DFT results

At the AM05 level, CaCu5-type LaCo5 in P6/mmm, no. 191 shows a spin polarization P close to the Fermi level of -79.50 % and a largest local spin magnetic moment μ_spin of 1.430 μ_B. Experimentally, it has an ordered moment of 1.76 μB (for Co, 293 K, time-of-flight neutron powder diffraction).
According to PBE, ordered AlIn0.5Ga0.5S3 in R3, no. 146 has a formation energy from the elements of -0.74 eV/atom.
According to PBE, Ti2ZrSnO8 in I-4 (+1.2% uniaxial strain along [001]) has a calculated direct band gap of 2.419 eV.
At the PBEsol level, a 2D sheet of SnZrF6 (ε_biax = +0.5% in plane) shows a CBM depth below vacuum of 2.05 eV.
At the PBEsol level, cubic perovskite SrRuO3 shows a D(E) averaged from about 0.2 eV below to about 0.2 eV above EF of 0.567 states/eV per atom, a spin polarization P close to the Fermi level of 7.15 % and a largest local spin magnetic moment μ_spin of 0.796 μ_B. When SrRuO3 (Pnma) is measured, the ordered moment is 1.4 μB (for Ru, neutron powder diffraction).
According to PBE, CaMgTi2P4 in P4/mmm has an atomic volume of 18.0 Å^3/atom.
At the RPBE level, RhPt in R-3m, no. 166 shows a D(E) averaged from about 0.2 eV below to about 0.2 eV above EF of 1.867 states/eV per atom and a mean Fermi velocity ⟨vF⟩ of 3.924 10⁵ m/s.
According to r²SCAN, BiVSe4 in P-6m2, no. 187 has a net spin moment of 0.18 μB/atom.
At the PBEsol level, GaAlN2 in P3m1 (+3% biaxial strain in the (0001) plane) shows an atomic volume of 11.4 Å^3/atom.
At the PBEsol level, MoSiC2 in P3m1, no. 156 shows a lattice parameter a of 3.100 Å, a unit-cell parameter c of 10.98 Å, a crystallographic density Dx of 5.382 g/cc and an average nearest-neighbor distance of 1.927 Å.
At the SevenNet-0 (machine-learned potential) level, ordered V5Sn1.5Si1.5 in P-62m, no. 189 shows an atomic volume of 15.2 Å^3/atom.
At the PBEsol level, ilmenite LiNbO3 (remark: doubtful: it includes the strain energy of another functional's geometry) shows a formation energy from the elements of -2.62 eV/atom. In experiments on LiNbO3 (rhombohedral, R3c), the formation enthalpy is -1342 kJ/mol (powder, 298 K, oxide melt solution calorimetry with thermochemical cycle).
According to PBEsol, fcc Rh has a D(E) averaged from about 0.2 eV below to about 0.2 eV above EF of 1.260 states/eV per atom, a mean Fermi velocity ⟨vF⟩ of 6.242 10⁵ m/s and a Tm of 2211 K. Experiment gives it a melting point of 2236 K (cubic).
According to PBE, antiperovskite MgCNi3 (-0.8% uniaxial strain parallel to [001]) has an atomic volume of 11.1 Å^3/atom.
According to GW (G0W0@PBE), cubic CaZrO3 in Pm-3m, no. 221 has a calculated direct band gap of 5.187 eV.
At the LDA level, ordered ZnS0.5Se0.5 in P3m1, no. 156 (+1.5% (0001) biaxial strain) shows an atomic volume of 20.6 Å^3/atom.